Mg3RhSn(100) slab (space group Cmcm); r2SCAN; electron work function: 4.02 eV
ReSbO6 (space group P21/m); r2SCAN+rVV10; mean atomic volume: 12.0 Å3/atom
fayalite (Fe2SiO4); r2SCAN; mean atomic volume: 10.8 Å3/atom [observed: volume = 10.91 Å³/atom (77 K, diffraction)]
Cu2PS4(101) slab (space group I-42m); r2SCAN; surface energy: 0.27 J/m2